Calculated properties

Within HSE06, α-uranium trioxide (P-3m1) is found to have a calculated band gap of 3.1 eV. Measurements on UO3 (P-3m1) find a band gap of 2.26 eV (film, UV-vis spectroscopy).